We ran HSE03 on spinel cadmium indate ((110)-plane biaxial strain: +2%) and found that its theoretical energy gap is 2.11 eV. We ran r2SCAN on YCuInAl4 (space group P4/mmm) and found that its theoretical energy gap is 0.00 eV. When rubidium hexafluorogermanate (space group Fm-3m) (in the unit cell of Cs2GeF6) is calculated with PBEsol, the theoretical energy gap is 5.91 eV. When SnGe2Te3 (space group Cm) is calculated with HSEsol, the theoretical energy gap is 0.56 eV. We ran HSE12s on ScAg2GaS4 (space group I-4) and found that its theoretical energy gap is 3.11 eV. We ran DD-r2SCANH+SOC on Cd4MgZnSe5Te (space group Cm) and found that its theoretical energy gap is 1.96 eV. When Ba4BiAsO8 (space group Cmmm) is calculated with HISS+SOC, the theoretical energy gap is 3.01 eV. We ran optPBE-vdW on Ga2NAs (space group P-4m2) and found that its theoretical energy gap is 0.00 eV. When ordered In0.5Al0.5P (space group P3m1) (uniaxial [0001] strain of -0.75%) is calculated with GW (G₀W₀@r2SCAN), the theoretical energy gap is 2.34 eV. In the lab, In0.5Al0.5P (alloy, F-43m) shows a smallest direct gap of 2.69 eV (film, 5 K). When Cd3Sn2SeTe4 (space group I4mm) (on the lattice of Pb3Sn2SeTe4) is calculated with HSE06, the theoretical energy gap is 0.00 eV. We ran LDA on LaHBrI (space group R3m) and found that its theoretical energy gap is 3.07 eV. When ordered In0.25Ga0.5Al0.25As (space group P-4m2) is calculated with r2SCAN, the theoretical energy gap is 0.87 eV. We ran HSE06 on CdSbP (space group I212121) (in the unit cell of CdAsP) and found that its theoretical energy gap is 0.72 eV. We ran HSE06 on Pb4SeTe3 (space group P4/mmm) (+1.5% biaxial strain in the (110) plane) and found that its theoretical energy gap is 0.81 eV. We ran r2SCAN on Hf4AgGaN2 (space group P-6m2) and found that its theoretical energy gap is 0.00 eV. We ran DD-r2SCANH on ε-indium(III) sulfide ((10-10)-plane biaxial strain: +1%) and found that its theoretical energy gap is 1.67 eV. As measured, unstrained In2S3 (β, I41/amd) has a band gap of 2.1 eV (indirect). We ran LDA on NbWB2 (space group Pmc21) and found that its theoretical energy gap is 0.00 eV. When BaAg2TiF8 (space group P2/m) ((100)-plane biaxial strain: -0.75%) is calculated with B3PW91, the theoretical energy gap is 3.81 eV. We ran AM05 on Hf2Al (space group Amm2) and found that its theoretical energy gap is 0.00 eV. When Cs4Cu4TeSe3 (space group Cm) is calculated with MS-B86bl, the theoretical energy gap is 1.80 eV. We ran mTASK on lanthanum indate (space group P63/mmc) ((0001)-plane biaxial strain: -1.2%) and found that its theoretical energy gap is 3.83 eV. When HfSn4S6Se4 (space group P3m1) (-1.5% biaxial strain in the (0001) plane) is calculated with HSE06+D3(BJ), the theoretical energy gap is 0.79 eV. When RhCu4 (space group I4/mmm) is calculated with PBEsol, the theoretical energy gap is 0.00 eV. When MgNi2Ga (space group P4/mmm) (in the unit cell of MgPt2Ga) is calculated with HSE06, the theoretical energy gap is 0.00 eV. We ran PBEsol on MgMo2O4 (space group Fd-3m) (at 3 GPa) and found that its theoretical energy gap is 0.00 eV. We ran vdW-DF2 on AuInSn2 (space group P4/mmm) and found that its theoretical energy gap is 0.00 eV. When body-centered cubic platinum is calculated with r2SCAN, the theoretical energy gap is 0.00 eV. When Pt (phase not stated) is measured, the band gap is 0 eV (a metal, no gap). When ScZn3 (space group P63/mmc) is calculated with LDA, the theoretical energy gap is 0.00 eV. We ran HSE06 on Ag2ScGaSe2Te2 (space group C2) and found that its theoretical energy gap is 1.88 eV. When MnP-type tungsten phosphide ((001)-plane biaxial strain: +1.5%) is calculated with PBEsol, the theoretical energy gap is 0.00 eV. In experiments on unstrained WP (B31, Pnma), the band gap is 0 eV (a metal, no gap). We ran r2SCAN+SOC on SnSi6C (space group Pm) and found that its theoretical energy gap is 0.00 eV. When Cd5ZnS3Se3 (space group R3) is calculated with HSE06, the theoretical energy gap is 1.72 eV.